First-principles data

| compound | system | theory | calculated widest gap near the Fermi level [eV] | calculated gap between filled and empty levels [eV] | measured |
|---|---|---|---|---|---|
| M'-type YTaO4 | Ti_{Ta} defect, on 1 of 4 sublattice sites | DFT-PBE | 3.615 | 0.000 | YTaO4 (P2/c): optical gap = 5.1 eV (at an unstated temperature, from absorption and luminescence, on a powder) |